According to PET-OMat-S (machine-learned potential), CrPdOSe (Pm) (under uniaxial strain of +3% in the [100] direction) has a volume per atom of 16.2 A^3/atom.

At the PW91 level, YScN2 (C2/m) (under uniaxial strain of +0.8% in the [100] direction) shows a volume per atom of 13.3 A^3/atom.

Experimentally, PbTiO3 (P4mm) has a volume of 12.68 Å³/atom (298 K, diffraction). At the AM05 level, cubic PbTiO3 (Pm-3m) shows a volume per atom of 12.0 A^3/atom.

According to PBEsol, TaMoN2 (P-3m1) (+0.8% biaxial strain in the (10-10) plane) has a volume per atom of 10.3 A^3/atom.

According to PBEsol, Zn4TeSe2S (P-42m) has a volume per atom of 22.9 A^3/atom.

As measured, unstrained Re3B (Cmcm) has a volume of 12.21 Å³/atom (diffraction). At the PET-OMat-S (machine-learned potential) level, Re3B (Cmcm) (under uniaxial strain of +2% in the [100] direction) shows a volume per atom of 12.7 A^3/atom.

Experimentally, TiN (Fm-3m) has a volume of 9.51 Å³/atom (diffraction). At the PBE level, rock-salt TiN (Fm-3m) shows a volume per atom of 9.6 A^3/atom.

At the PBEsol level, CdGeCS (Pmm2) shows a volume per atom of 17.6 A^3/atom.

When Cu2ZnSnSe4 (I-42m) is measured, the volume is 22.93 Å³/atom (diffraction). At the PET-MAD-S 1.6 (machine-learned potential) level, stannite CZTSe shows a volume per atom of 23.2 A^3/atom.

At the PBE level, zinc-blende SiGe (at p = 6 GPa) shows a volume per atom of 20.5 A^3/atom.

According to PBE+U, KCdMnF6 (Imma) has a volume per atom of 15.7 A^3/atom.

At the r2SCAN level, B5P3As2 (R3m) (biaxially strained by +1% in the (0001) plane) shows a volume per atom of 12.7 A^3/atom.

At the PET-OMat-S (machine-learned potential) level, PdNiSi2 (Pmm2) (-2.25% uniaxial strain along [001]) shows a volume per atom of 12.9 A^3/atom.

At the RPBE level, Pb2SbCl (P3m1) shows a volume per atom of 40.1 A^3/atom.

When Rb2ZrF6 (P-3m1) is measured, the volume is 17.60 Å³/atom (diffraction). At the PBE level, rubidium hexafluorozirconate (Rb2ZrF6) (P-3m1) shows a volume per atom of 18.5 A^3/atom.

In the lab, Ba2NaOsO6 (Fm-3m) shows a volume of 14.23 Å³/atom (diffraction). At the PBE level, double perovskite Ba2NaOsO6 shows a volume per atom of 14.6 A^3/atom.

Experiment gives unstrained CaMnSi (P4/nmm) a volume of 20.81 Å³/atom (diffraction). According to PBE, CaMnSi (P4/nmm) (+1.5% uniaxial strain along [001]) has a volume per atom of 20.2 A^3/atom.

At the rigid-ion Morse (force field) level, GeSi2O6 (C2) (-1% uniaxial strain along [001]) shows a volume per atom of 13.6 A^3/atom.

At the PBEsol level, VMnFe4 (P63mc) (remark: doubtful) shows a volume per atom of 11.2 A^3/atom.

At the r2SCAN level, InGa3P3As (Amm2) shows a volume per atom of 22.2 A^3/atom.

According to SevenNet-l3i5 (machine-learned potential), In2BAlN4 (Cm) has a volume per atom of 11.9 A^3/atom.

According to PET-OMat-S (machine-learned potential), cubic Laves phase SrIr2 (under uniaxial strain of -2.4% in the [111] direction) has a volume per atom of 19.3 A^3/atom.

Experimentally, unstrained ScN (Fm-3m) has a volume of 10.94 Å³/atom (diffraction). According to PBEsol, rock-salt ScN (Fm-3m) (-3.6% uniaxial strain along [110]) has a volume per atom of 10.9 A^3/atom.

According to PET-OMAD-S (machine-learned potential), Cs2Pb2Cl3Br3 (Pmmm) has a volume per atom of 37.9 A^3/atom.

According to r2SCAN, WTiGe2 (Pmm2) (-0.75% uniaxial strain along [001]) has a volume per atom of 15.6 A^3/atom.

According to PET-MAD-S 1.6 (machine-learned potential), PtCuAl4 (P4/mmm) (at p = 4 GPa) has a volume per atom of 16.1 A^3/atom.

As measured, unstrained Cs2SiF6 (Fm-3m) has a volume of 19.52 Å³/atom (diffraction). At the r2SCAN+D3(BJ) level, cesium hexafluorosilicate (Cs2SiF6) (Fm-3m) (under uniaxial strain of +2% in the [111] direction) shows a volume per atom of 19.2 A^3/atom.

According to r2SCAN, NaGe5 (P-421m) (under uniaxial strain of -2% in the [110] direction) has a volume per atom of 20.4 A^3/atom.

According to PBEsol, In2AsSb (R3m) (under uniaxial strain of +2% in the [1-100] direction) has a volume per atom of 31.7 A^3/atom.

At the PBEsol level, L10 iron palladium (ferromagnetic (100) planes stacked antiferromagnetically) shows a volume per atom of 13.2 A^3/atom.

According to PBE+D3(BJ), TaPtS4 (P2/m) has a volume per atom of 19.1 A^3/atom.

According to PBEsol, Ba2TiNbO6 (P-3m1) has a volume per atom of 14.8 A^3/atom.